Simulation summary

Compound	Symmetry	Case	Method	Remark	Result	measured
Y3Co	Pnma	-	DFT-PBEsol	-	cell parameter a 6.856 Å; lattice parameter b 9.336 Å; c lattice constant 6.174 Å; ρ_calc 5.473 g/cm³; mean distance to the closest neighbouring atom 2.670 Å; minimum nearest-neighbour distance 2.623 Å	a = 7.024, b = 9.429, c = 6.358 Å (single crystal, 180 K, single-crystal neutron diffraction, on the paper's own axes)
Ir3In7	No. 229	-	DFT-r2SCAN	doubtful: the k-mesh, or the interpolation on it, may be too coarse	cell parameter a 9.465 Å	-
PdIn	No. 221	silicon at the indium position, 1-in-16 replacement	DFT-r2SCAN	-	cell parameter a 3.258 Å; mean dopant–neighbour distance over the 8 closest atoms 2.597 Å; atomic volume change ΔΩ/Ω0 -0.846 %	-
YTaGe	No. 139	niobium at the tantalum position, 1-in-10 replacement	DFT-r2SCAN	-	cell parameter a 4.013 Å; c lattice constant 15.73 Å; mean dopant–neighbour distance over the 8 closest atoms 2.829 Å; atomic volume change ΔΩ/Ω0 0.030 %	-
ordered CaS0.8Se0.2	No. 12	-	DFT-HSE06	-	cell parameter a 13.49 Å; lattice parameter b 4.065 Å; c lattice constant 9.964 Å; ρ_calc 2.848 g/cm³; mean distance to the closest neighbouring atom 2.848 Å; conventional unit cell angle β 119.5 degrees	-
ordered InP0.2As0.8	No. 44	-	DFT-HSE06	-	cell parameter a 4.287 Å; lattice parameter b 21.44 Å; c lattice constant 6.058 Å; ρ_calc 5.397 g/cm³; mean distance to the closest neighbouring atom 2.609 Å; minimum nearest-neighbour distance 2.564 Å	-
MnHfAs2	No. 164	phosphorus at the arsenic position (next to 6 Hf), 6.25% P doping	DFT-PBEsol	-	cell parameter a 3.672 Å; c lattice constant 11.83 Å; mean dopant–neighbour distance over the 6 closest atoms 2.553 Å; atomic volume change ΔΩ/Ω0 -1.182 %	-
Ti2NbGe2	No. 127	-	DFT-r2SCAN	-	cell parameter a 6.818 Å; c lattice constant 3.476 Å	-